| Formula | Space group | System | Functional | Remark | Result | observed |
|---|---|---|---|---|---|---|
| Σ5 (110)/(7-10)[001] asymmetric tilt grain boundary in fcc Ir | - | - | r2SCAN | - | d_min(Ir-Ir) 2.42 Å | - |
| NbSi2-on-NbSi2(10-12) thermal ALD (Si-terminated starting surface, Nb(CH3)3Cl2 pulse then SiH3CH3 pulse) | - | doses: 10 Pa for 2 s then 100 Pa for 10 s, with 5 s purges | a mean-field microkinetic model on r2SCAN+rVV10//rev-vdW-DF2 (worse than guessing on published processes) | this model missed its lab check; the model has no sink for the precursor's carbon, so any that stays limits growth; some by-products' volatility is assumed; saturation is unsure, as dense layers rebuild the surface; no growth of NbSi2, with solid SiC favoured; that may be false, as this functional puts deposition too far uphill; not yet steady | net growth per cycle (GPC) of Nb at 400 °C 0.0074 atoms/nm²; net growth per cycle (GPC) of Si at 400 °C 0.015 atoms/nm² | - |
| the gas-phase dissociative ionization e⁻ + C5F12 → n-C3F7 + C2F5⁺ + 2 e⁻ | - | parent molecule: perfluoropentane | B2GP-PLYP-D3(BJ)//ωB97X-D3(BJ) | this method's mean absolute error is over its lab check's limit | thermodynamic threshold energy at 0 K 12.81 eV | - |
| gas-phase dissociation BHEt⁻ → BH + C2H5⁻ | - | - | ωB97M-V//ωB97X-D3(BJ) | not checked against measurements; a ground state's spin is unsure | fragmentation energy at 0 K 3.83 eV | - |
| bare Cu(111) against SiOCH (modelled by methylated amorphous SiO2 with 2.8 Si-CH3 and 1.4 OH per nm²) | - | initial uptake of bis(ethylcyclopentadienyl)ruthenium after the inhibitor butanethiol (100 Pa; a full layer wherever it stays), gas-phase precursor at a pressure of 10 Pa | transition-state theory on r2SCAN+rVV10 (no better than guessing on published processes) | this method missed its lab check on sticking probabilities; first steps on ideal surfaces, not a film's selectivity; one patch of a glass that a learned potential made; the limits are for a further step that takes 1 s or no time; the slab may have a lower form; this approach missed its lab check on selectivity; uptake on Cu(111) is rough; uptake on SiOCH may be too high | lower bound on log10(r_uptake on Cu(111) / r_uptake on SiOCH) at 150 °C -20.5; maximum log10 ratio of uptake rates, Cu(111) over SiOCH, at 150 °C (upper bound) -16.6 | - |
| step AlCl(ad) + H(ad) → Al(ad) + HCl(ad) on the Al termination of RuAl(100) | - | - | RPBE//rev-vdW-DF2 | the path may rise further; only an estimate, as no saddle converged; the top lies below the separated reactants or products | barrier height from the separately adsorbed reactants 1.18 eV | - |
| clean Al(100) surface after uptake of 25.1 O atoms/nm² | - | surface unit cell of 1.27 nm² | r2SCAN+rVV10 | a rebuilt layer, which a real surface needn't reach | average Bader effective charge of introduced O bonded to 3 Al, at least one at a height exceeding 0.6 Å above that O -1.78 e; average O-Al bond length for added O bonded to 3 Al (at least one of them more than 0.6 Å above the O) 1.797 Å | - |
| non-crystalline SiOₓ of composition x = 1.75 (Si40O70 cell) | - | one Ar atom, closest guest–host pair Ar···O at 2.62 Å, in one cell's bottleneck, bounded by a ring of 7 Si plus 6 O and centred 2.17 Å from the nearest atom of the glass without the guest | transition-state theory on r2SCAN+rVV10 | not checked against measurements; the glass is a bond-switching model; may hold only below about 10^5 Pa; uncertain by an order of magnitude or more; a real film may be far more permeable | decimal logarithm of the permeability P (mol m⁻¹ s⁻¹ Pa⁻¹) of that simulation cell in the dilute-gas limit at 25 °C -38.3 | - |
| wurtzite BeO with 41.7% Zn on the cation sublattice | - | fully relaxed, single Be28Zn20O48 SQS, single domain | r2SCAN | not checked against measurements | elastic stiffness constant C11 287 GPa; elastic stiffness constant C12 125 GPa; elastic stiffness constant C13 114 GPa; elastic stiffness constant C33 330 GPa; elastic stiffness constant C44 77 GPa | - |
| hydroxylated α-Al2O3(0001), with 15.3 bridging OH per nm² | - | reaction O-H* + (O)2MoCl3* → (O)3MoCl2* + HCl (later ligand exchange; following O-H* + MoCl5 → O-MoCl4* + HCl and then O-H* + O-MoCl4* → (O)2MoCl3* + HCl; the grafted Mo is bonded to two O and one OH of the surface), 1.37 nm² cell | r2SCAN+rVV10 | the initial surface has a lower form | zero-point vibrational energy (ZPVE) correction to the reaction energy for forming the separated products -0.16 eV | - |
| amorphous Si3N4 with 4.3 NH2 and 4.3 NH per nm² | - | reaction Mo(CO)6 → MoC6O6(NH2)* (in which the surface's Si-N bond parts, with what it took from the surface in brackets) at a full inhibitor layer of trichloro(propyl)silane (bound by Si(nPr)Cl3 + H* → SiC3H7Cl2* + HCl; 2.6 per nm²), 1.16 nm² cell, gas at 10 Pa | transition-state theory on rev-vdW-DF2//r2SCAN+rVV10 | not checked against measurements; a higher saddle may lie on the way; an unconfirmed saddle; its edge-sharing tetrahedra may be unusually reactive; one patch of a glass that a learned potential made; the slab has a lower form; with estimated vibrations | log10 k_fwd (k_fwd in s⁻¹, adsorbed reactant) at 250 °C -19.1 | - |
| LiPd2Sn | Fm-3m | - | RPBE | the lattice has imaginary phonons at 295 K in one or more functionals | lattice parameter along the a axis 6.413 Å | a = 6.264 Å (Heusler L21, 300 K, powder XRD) |
| reaction RuO(Cp)* → RuO* + (Cp)* on Ru(10-15) | - | - | harmonic transition-state theory on r2SCAN+rVV10//rev-vdW-DF2 | the same calculation in rev-vdW-DF2 missed its lab check on barriers; the barrier may be too low, as DFT didn't follow the whole path | lg(k_fwd/s⁻¹) at 200 °C 9.7; lg(k_fwd/s⁻¹) at 300 °C 10.3; lg(k_fwd/s⁻¹) at 400 °C 10.7; base-10 logarithm of the per-site reverse rate constant in s⁻¹ at 300 °C and unit coverages 6.3 | - |
| the reaction cyclo[CH(SiH2)CHCHCHCH]* → (Cp)* + SiH2* on Ni/Si-terminated NiSi(111) | - | - | optB88-vdW//rev-vdW-DF2 | the same calculation in rev-vdW-DF2 missed its lab check; further bonds break past the saddle | activation energy from the adsorbed reactant 0.34 eV | - |
| titanium silicate model compound Si(OH)3-OTi(OH)3 undergoing Si–O cleavage by H3PO4 in aqueous medium | - | 3 additional explicit water molecules, 1 M etchant, associative mechanism | ωB97M-V/SMD//B3LYP-D4 | this method missed its lab check; a lower path may exist; the metal has fewer neighbors than in many solids, so may react far more easily than its film; the metal may hold too few waters; forms with a further bridge, which can be much lower, were left out | ΔG‡ component at 25 °C from the electronic energy in vacuum -28.4 kJ mol⁻¹; solvation contribution to the Gibbs free energy of activation (implicit solvent, 25 °C) 27.3 kJ mol⁻¹; ZPE contribution to ΔG‡ at 25 °C 9.8 kJ mol⁻¹; thermal enthalpy component of the free energy barrier at 25 °C -7.1 kJ mol⁻¹; −TΔS‡ at 25 °C 72.7 kJ mol⁻¹ | - |
| H-saturated Si(100)-2×1 (two H per dimer, one on each Si) | - | band of the umbrella of CH3 bonded to C (3 modes per cell) at the reacting site after the step Si-H* + Hf(NEtMe)4 → Si-Hf(NEtMe)3* + HNEtMe, 1.2 nm² supercell | PBEsol | not checked against measurements; the product may have lower forms; rough, from few k-points | infrared band strength per cell, summed over the two in-plane axes 63 km/mol | - |